## thallium gallium aluminum iodide TlGa3Al4I16 (space group #3)
r2SCAN results
volume: 42.2 A^3/atom

## Sc3Si2Se (space group #59)
r2SCAN results
volume: 18.8 A^3/atom

## O1-NiO2 (space group #164)
r2SCAN results
volume: 10.2 A^3/atom

## intermetallic Rb4KBa (space group #164), non-spin-polarized
r2SCAN results
volume: 85.4 A^3/atom

## HfTi3B4C2 (space group #160)
r2SCAN results
volume: 9.6 A^3/atom

## titanium tungsten carbide TiW3C3 (space group #221)
r2SCAN results
volume: 11.2 A^3/atom

## intermetallic MnNi4Be3 (space group #123)
r2SCAN results
volume: 9.5 A^3/atom

## potassium cobalt arsenide KCoAs (space group #129)
r2SCAN results
volume: 27.0 A^3/atom

## LuYGaSbO7 (space group P4122)
r2SCAN results
volume: 11.8 A^3/atom

## magnesium mercury zinc telluride Mg4HgZn3Te8 (space group #81)
r²SCAN+rVV10 results
volume: 31.5 A^3/atom

## rhodium gallium antimonide Rh5Ga5Sb (space group #156)
r²SCAN+rVV10 results
volume: 14.9 A^3/atom

## MgIn2Se3 (space group P3m1)
r2SCAN results
volume: 29.4 A^3/atom

## strontium bismuth oxide SrBi2O6 (space group #162)
r²SCAN+rVV10 results
volume: 15.8 A^3/atom
measured: volume 15.77 Å³/atom (diffraction)

## strontium lead cadmium oxide SrPb2CdO6 (space group #146)
r2SCAN results
volume: 14.9 A^3/atom

## hafnium rhenium boride HfReB4 (space group #55)
r2SCAN results
volume: 9.6 A^3/atom

## iron aluminum silicide Fe2Al3Si (space group #227)
r2SCAN results
volume: 12.9 A^3/atom